| Compound | Space group | Case | measured | Method | Remark | Result |
|---|---|---|---|---|---|---|
| Ag$_5$Al$_4$ | I4/mmm | neutral Al monovacancy, supercell of 27 atoms | - | SG4 | - | electronic density of states near the Fermi level (within about 0.4 eV) 0.325 states/eV per atom |
| Ni$_3$Pd$_2$ | R$\bar{3}$m | - | - | GGA-PBEsol | - | v$_t$ (polycrystal) 2.842 km/s; θ$_D$ from the mean sound velocity 410.9 K |
| CsTiO6I | P312 | neutral O interstitial, 27-atom cell | - | GGA-PBEsol | - | calculated width of the largest electronic gap close to E$_F$ 1.824 eV; calculated gap between the highest occupied and lowest unoccupied levels 1.824 eV |
| ordered BeSiP$_{1.5}$As$_{0.5}$ | C2 | Ge on the Si site, 1/16 substitution | - | HSE06 | - | substitution energy 0.39 eV |
| (010) Hf$_5$Ru$_6$Zr surface | Cmmm | film 6.8 angstroms in thickness | - | HSE06 | doubtful: it includes the strain energy of another functional's geometry | E$_{surf}$ 2.71 J m-2 |
| Chevrel-phase BiMo$_6$Se$_8$ | - | Ti on the Mo site, 1/12 substitution | - | GGA-PBEsol | - | electronic density of states near the Fermi level (within about 0.4 eV) 0.451 states/eV per atom |
| monoclinic barium bismuth oxide | C2/m | Mo on the Bi site (site 1 of 2), 1/6 substitution | - | GGA-PBEsol | - | cell parameter a 10.71 angstrom; cell parameter along the b axis 6.099 angstrom; lattice parameter c 6.182 angstrom; average bond length at the dopant site (6 nearest neighbors) 1.946 angstrom; relative change in volume per atom -0.305 % |
| ordered In$_{0.5}$Ga$_{0.5}$S$_{0.5}$Se$_{0.5}$ | Cm | - | - | HSE06@PBE | - | calculated bandgap 1.89 eV |
| (110) CrB-type GeY surface | Cmcm | film 3.9 angstroms in thickness | bulk GeY (Cmcm): band gap 0 eV (metallic, no gap) | HSE12s+SOC | - | calculated bandgap 0.00 eV |
| beta1-AlCu$_3$ | Fm$\bar{3}$m | Ge on the Al site, 1/8 substitution | - | r²SCAN | doubtful | substitution energy 1.01 eV |
| AlBHgO$_6$Sn | R3 | - | - | SCAN+rVV10 | doubtful | harmonic mean of the directional hole effective masses 1.940 m₀ |
| alpha-copper(II) orthovanadate | - | Si on the vanadium site, 1/4 substitution | - | vdW-DF | doubtful: the moment doesn't fit the electron count, so bands are partly filled on this k-mesh | total spin moment per cell 3.99 μ_B; maximum local spin moment 0.534 μ_B |
| KSrBr3 | R-3 | - | - | GGA-PBEsol | - | G$_H$ 4.65 GPa; Young's modulus (Voigt–Reuss–Hill average) 12.68 GPa; elastic stiffness c11 24.60 GPa; elastic stiffness c12 16.22 GPa |
| karelianite (divanadium trioxide) | - | - | volume 9.88 Å³/atom (diffraction) | GGA-PBEsol | doubtful | atomic volume 9.4 Å3/atom |
| AlCu$_9$NiRu | P3m1 | neutral Cu monovacancy (next to 3 Al, 10 Cu and 1 Ru), 36-atom supercell, referenced to the pure elements | - | SG4 | doubtful: it includes the strain energy of another functional's geometry | energy of formation 0.92 eV |
| AgAu$_5$In$_6$Sn$_3$ | P1 | - | - | mBEEF | - | electronic density of states near the Fermi level (within about 0.4 eV) 0.327 states/eV per atom |
| MoPt4 | I4/mmm | - | - | r²SCAN | - | electronic density of states near the Fermi level (within about 0.2 eV) 0.931 states/eV per atom |
| Cd$_2$MgSe$_2$Te | P3m1 | - | - | HSEsol | - | calculated bandgap 1.16 eV |
| AsAu$_2$RbS$_4$ | I222 | P on the As site, 1/4 substitution | - | r2SCAN+SOC | - | calculated width of the largest electronic gap close to E$_F$ 1.402 eV; calculated gap between the highest occupied and lowest unoccupied levels 1.402 eV |
| Al$_7$Au$_2$Sr$_3$ | C2/m | In on the Al site (7-fold site), 1/21 substitution | - | r²SCAN | - | cell parameter a 10.11 angstrom; cell parameter along the b axis 5.794 angstrom; lattice parameter c 9.615 angstrom; average bond length at the dopant site (7 nearest neighbors) 2.943 angstrom; relative change in volume per atom 1.021 % |
| NaSrVF6 | P312 | neutral V interstitial, 27-atom cell | - | r2SCAN+D3(BJ)-ATM | - | total spin moment per cell 11 μ_B; maximum local spin moment 2.439 μ_B |
| Zr5Ti2N7 | I4/mmm | - | - | GGA-PBEsol | - | formation energy from the elements -1.88 eV atom⁻¹ |
| AgBaZn$_2$ | R3m | - | - | r2SCAN+SOC | - | electronic density of states near the Fermi level (within about 0.4 eV) 0.560 states/eV per atom |
| scandium polonide (ScPo) | P6$_3$/mmc | - | volume 26.50 Å³/atom (diffraction) | GGA-PBEsol | - | atomic volume 27.0 Å3/atom |
| Al$_3$MoSc$_2$ | R$\bar{3}$m | Nb on the Sc site, 1/16 substitution | - | r²SCAN | - | cell parameter a 5.340 angstrom; lattice parameter c 13.05 angstrom; average bond length at the dopant site (16 nearest neighbors) 3.129 angstrom; relative change in volume per atom -0.722 % |
| C$_2$SiZr$_3$ | P6$_3$/mmc | - | - | r²SCAN | - | electronic density of states near the Fermi level (within about 0.4 eV) 0.280 states/eV per atom |
| (001) GaPdSc surface | Pnma | film 3.7 angstroms in thickness | - | r2SCAN+SOC | - | calculated bandgap 0.00 eV |
| (110) Co$_3$CuPt$_4$ surface | P4/mmm | film 9.5 angstroms in thickness | - | optB88-vdW | doubtful: it includes the strain energy of another functional's geometry | E$_{surf}$ 2.37 J m-2 |
| Al$_6$NbNi$_3$Ta$_2$ | Cm | neutral Al monovacancy (site 1 of 6), supercell of 36 atoms | - | HSE06 | - | electronic density of states near the Fermi level (within about 0.4 eV) 0.470 states/eV per atom |
| Se$_4$SnV | - | S on the Se site (next to 2 Sn and 1 V) in a sheet, x_S = 4.17% | - | r²SCAN | - | total spin moment per cell 6.458 μ_B |
| Na2CdSTe | P3m1 | - | - | WC | doubtful: it includes the strain energy of another functional's geometry | formation energy from the elements -0.82 eV atom⁻¹ |
| (010) Al$_2$Ni$_2$Ru$_3$Ti$_3$ surface | Amm2 | film 6.2 angstroms in thickness | - | HSEsol | - | electronic density of states near the Fermi level (within about 0.2 eV) 0.518 states/eV per atom |